According to HSE06 hybrid DFT, La4SSe5 (space group Immm) has a calculated least direct gap of 1.42 eV and a calculated band gap with spin-orbit coupling of 1.27 eV.

At the HSE06 hybrid DFT level, C10H10N6 (space group P-1) shows a calculated least direct gap of 5.52 eV and a calculated band gap with spin-orbit coupling of 5.51 eV.

According to HSE06 hybrid DFT, AgCa2Cs3F9 (space group C2/m) has a calculated least direct gap of 2.61 eV.

According to r2SCAN+rVV10, Br6KRb2Y (space group P21/c) has a calculated least direct gap of 5.06 eV.

At the r2SCAN+rVV10 level, Na2MgSe2 (space group Ibam) shows a calculated least direct gap of 2.84 eV.

According to HSE06 hybrid DFT, C14H24Ag2F4O4S4 (space group P-1) has a calculated least direct gap of 4.94 eV and a calculated band gap with spin-orbit coupling of 4.84 eV.

At the HSE06 hybrid DFT level, GeK2O6Rh2 (space group C2/m) shows a calculated least direct gap of 3.92 eV and a calculated band gap with spin-orbit coupling of 3.87 eV.

At the HSE06 hybrid DFT level, perovskite NiO3Tl shows a calculated least direct gap of 1.40 eV and a calculated band gap with spin-orbit coupling of 1.13 eV.

At the r2SCAN meta-GGA level, O5PbRa4 (space group I4) shows a calculated least direct gap of 3.09 eV and a calculated band gap with spin-orbit coupling of 2.84 eV.

At the HSE06 hybrid DFT level, AgCoO3 (space group P-1) shows a calculated least direct gap of 1.09 eV, a calculated band gap with spin-orbit coupling of 1.09 eV and a calculated least direct gap with spin-orbit coupling of 1.09 eV.

According to r2SCAN+rVV10, Bi3K3NpSe8 (space group R-3m) has a calculated least direct gap of 1.38 eV.

According to HSE06 hybrid DFT, Fe3MnO5 (space group Cmcm) has a calculated least direct gap of 1.71 eV.

At the GW (G0W0@r2SCAN) level, CdMg4S5 (space group I-4m2) shows a calculated least direct gap of 4.44 eV, a quasiparticle weight at valence top of 0.78, a quasiparticle weight at conduction bottom of 0.82, a calculated band gap with spin-orbit coupling of 4.42 eV and a calculated least direct gap with spin-orbit coupling of 4.42 eV.

At the HSE06 hybrid DFT level, CoO4S (space group F-43m) shows a calculated least direct gap of 4.92 eV.

At the r2SCAN+rVV10 level, AgBr7Cs2 (space group I4/mmm) shows a calculated least direct gap of 0.26 eV.

At the r2SCAN+rVV10 level, Ba2InSmTe5 (space group Cmc21) (remark: 4f levels left out) shows a calculated least direct gap of 1.01 eV, a calculated band gap with spin-orbit coupling of 0.79 eV and a calculated least direct gap with spin-orbit coupling of 0.79 eV.

According to HSE06 hybrid DFT, CuI6U (space group C2) has a calculated least direct gap of 1.38 eV.

At the HSE06 hybrid DFT level, Ba2Se4Si (space group Ama2) shows a calculated least direct gap of 3.54 eV and a calculated band gap with spin-orbit coupling of 3.40 eV.

At the GW (G0W0@r2SCAN) level, BaO5Ti2 (space group C2) shows a calculated least direct gap of 4.63 eV, a quasiparticle weight at valence top of 0.74, a quasiparticle weight at conduction bottom of 0.76, a calculated band gap with spin-orbit coupling of 4.07 eV and a calculated least direct gap with spin-orbit coupling of 4.63 eV. When BaO5Ti2 (C2) is measured, the optical gap is 3.4 eV (roughly, at an unstated temperature, from the optical absorption edge, on a single crystal).

At the r2SCAN+rVV10 level, Br6CdCl2Na6 (space group Fm-3m) shows a calculated least direct gap of 3.93 eV.

At the HSE06 hybrid DFT level, CoF3 (space group C222) shows a calculated least direct gap of 3.89 eV.

According to HSE06 hybrid DFT, B6BrCs3H12S4 (space group P63mc) has a calculated least direct gap of 6.08 eV and a calculated band gap with spin-orbit coupling of 5.96 eV.

At the r2SCAN+rVV10 level, Br3GaRb (space group P21/c) shows a calculated least direct gap of 3.81 eV.

At the HSE06 hybrid DFT level, AsBiCoO5 (space group P-1) shows a calculated least direct gap of 4.10 eV and a calculated band gap with spin-orbit coupling of 3.80 eV.

At the HSE06 hybrid DFT level, AlO4Sb (space group Pnc2) shows a calculated least direct gap of 4.05 eV, a calculated band gap with spin-orbit coupling of 3.98 eV and a calculated least direct gap with spin-orbit coupling of 4.06 eV.

According to HSE06 hybrid DFT, Sr(HF2)F (space group P21/c) has a calculated least direct gap of 8.93 eV and a calculated band gap with spin-orbit coupling of 8.92 eV.

According to r2SCAN meta-GGA, Ti2CoIrAs2 (space group Pm) has a calculated least direct gap of 1.19 eV and a calculated band gap with spin-orbit coupling of 0.96 eV.

According to HSE06 hybrid DFT, AgCsO (space group I4/mmm) has a calculated least direct gap of 2.74 eV and a calculated band gap with spin-orbit coupling of 2.73 eV.

At the HSE06 hybrid DFT level, AlCrLa3Se7 (space group P1) shows a calculated least direct gap of 1.83 eV.

According to HSE06 hybrid DFT, MoS6V3 (space group P6322) has a calculated least direct gap of 0.71 eV.

At the HSE06 hybrid DFT level, Cs4ZnH6 (space group Cm) shows a calculated least direct gap of 3.91 eV and a calculated band gap with spin-orbit coupling of 3.82 eV.

At the r2SCAN meta-GGA level, BF6NaSn (space group P1) shows a calculated least direct gap of 5.50 eV and a calculated band gap with spin-orbit coupling of 4.87 eV.